DFT results

Within DFT-r2SCAN, SrGaTaO5 (C2/c) is found to have an atomic volume of 14 Å3/atom.

In the lab, Ba3Nb2O8 (R-3m) shows a volume of 17.29 Å³/atom (diffraction). Within SevenNet-l3i5+D3(BJ) (machine-learned potential), palmierite-type Ba3Nb2O8 is found to have an atomic volume of 18 Å3/atom.

ScO (R-3m) was studied in MACE-MPA-0 (machine-learned potential), where its atomic volume equals 15 Å3/atom.

Within rev-vdW-DF2, 1T-HfSe2 (P-3m1) is found to have an atomic volume of 25 Å3/atom.

Within DFT-r2SCAN, Sr4YTe5 (I4/m) is found to have an atomic volume of 36 Å3/atom.

In the lab, CrRhAs (P-62m) shows a volume of 14.58 Å³/atom (diffraction). Within DFT-PBEsol, CrRhAs (P-62m) (remark: not the ground state) is found to have an atomic volume of 14 Å3/atom.

Within DFT-PBEsol, Ti6MoFe (Fmmm) is found to have an atomic volume of 15 Å3/atom.

Hf4AlGeB2 (Amm2) was studied in DFT-r2SCAN, where its atomic volume equals 17 Å3/atom.

La4Hf2TiO12 (R-3) was studied in DFT-PBEsol, where its atomic volume equals 13 Å3/atom.

Within DFT-PBEsol, Fr2Tl3I5 (C2/m) is found to have an atomic volume of 48 Å3/atom.

Within DFT-PBEsol, SbAuF6 (Immm) is found to have an atomic volume of 20 Å3/atom.

ZnPbSi (F-43m) was studied in DFT-r2SCAN, where its atomic volume equals 24 Å3/atom.

WRuGe2 (Fm-3m) was studied in DFT-r2SCAN, where its atomic volume equals 14 Å3/atom.

Within PET-OMat-S (machine-learned potential), CoFe3Ni8 (Fmmm) is found to have an atomic volume of 11 Å3/atom.

Experiment gives BaS (Fm-3m) a volume of 32.58 Å³/atom (diffraction). BaS (P63/mmc) was studied in DFT-HSE06, where its atomic volume equals 32 Å3/atom.

Within SevenNet-l3i5 (machine-learned potential), CoAl3 (P-3m1) is found to have an atomic volume of 14 Å3/atom.

Within r²SCAN+rVV10, TiNb2Mo2Co (I4/mmm) is found to have an atomic volume of 15 Å3/atom.

NbW2Ta (Immm) was studied in DFT-HSE06, where its atomic volume equals 17 Å3/atom.

Within DFT-PBEsol, ZrFeCo4 (F-43m) is found to have an atomic volume of 12 Å3/atom.

La2PdZn (P21/m) was studied in DFT-r2SCAN, where its atomic volume equals 27 Å3/atom.

HgIn2PbI3Cl (Cm) was studied in DFT-r2SCAN, where its atomic volume equals 36 Å3/atom.

Sr2Ca2MgIn3 (R3m) was studied in PET-OMat-S (machine-learned potential), where its atomic volume equals 32 Å3/atom.

Ag6AsPS6 (R3) was studied in DFT-PBEsol, where its atomic volume equals 20 Å3/atom.

CsHg2InSe4 (I222) was studied in PET-MAD-S 1.6+D3(BJ) (machine-learned potential), where its atomic volume equals 33 Å3/atom.

Bi7SbO4S8 (I4mm) was studied in r²SCAN+D3(BJ), where its atomic volume equals 21 Å3/atom.

Hf5Ru4In (P4/mmm) was studied in DFT-r2SCAN, where its atomic volume equals 18 Å3/atom.

Within DFT-PBEsol, ordered Mg0.2Zn0.4Hg0.4S0.6Se0.4 (C2) is found to have an atomic volume of 23 Å3/atom.

CdHgZnSe3 (Cm) was studied in DFT-r2SCAN, where its atomic volume equals 27 Å3/atom.

Within r²SCAN+D3(BJ), SrCuO4 (P-1) is found to have an atomic volume of 13 Å3/atom.

Sn3AsTe2 (I4/mmm) was studied in MACE-MPA-0 (machine-learned potential), where its atomic volume equals 30 Å3/atom.

Hf2TiVO8 (Imm2) was studied in DFT (LDA), where its atomic volume equals 11 Å3/atom.

SrAl (R-3m) was studied in DFT-PBEsol, where its atomic volume equals 36 Å3/atom.